DFT results

Calculations on CuSScSe (C2/m, monoclinic) with a calculation of effective masses (r²SCAN on HSE06's structure, without spin-orbit coupling) yield a distance from the holes' edge to the other spin's of 0.00 eV and a mean mass of the heavier carrier in r2SCAN of 1.11 mₑ.
Calculations on AsCuP2Si2 (Cc, monoclinic) with r²SCAN+rVV10 yield a net moment of 0.0 μB per atom.
With r²SCAN+rVV10, we obtain for ClLaTe (P4/nmm, tetragonal) a mean mass of the heavier carrier of 0.97 mₑ.
Calculations on CaIn7Sn (Cm) with DFT-r2SCAN yield a lightness L* of 93, a redness a* of 0.00, a yellowness b* of 1, a least plasma energy over polarisations of 5.14 eV, a share of sunlight that a flat surface absorbs of 18 % and a plasmonic quality −ε1/ε2 at 633 nm of 1.36.
Measurements on SiO2 (P42/mnm) find an optical gap of 8.75 eV (single crystal, 290 K, optical absorption threshold). Calculations on quartz (silica) (P3221, trigonal) with DFT-r2SCAN yield a calculated least direct gap of 6.92 eV.
With r²SCAN+rVV10, we obtain for Sr3Ge3H2 (C2/m) a spin polarisation of the current, negative for the minority spin of 0.0 %, a root-mean-square Fermi velocity of 6.10 10⁵ m/s, a lowest plasma frequency of any direction of 0.12 eV, a resistivity times mean free path of 83.9 10⁻¹⁶ Ω m², a resistivity times mean free path, along the best axis of 28.6 10⁻¹⁶ Ω m² and a highest plasma frequency of 3.24 eV.
In the lab, Sr(ClO3)2 (Fdd2) shows a density of 3.15 g/cm³ (orthorhombic, single crystal). With r²SCAN+rVV10, we obtain for strontium chlorate (Sr(ClO3)2) (Fdd2, orthorhombic) a density of 3.19 g/cm³, an energy above competing phases of 97 meV/atom and a cohesive energy of 3.33 eV/atom.
With DFT-r2SCAN, we obtain for CuBe (Pm-3m) a density of 6.30 g/cm³ and a states at Fermi level of 0.233 per eV per atom.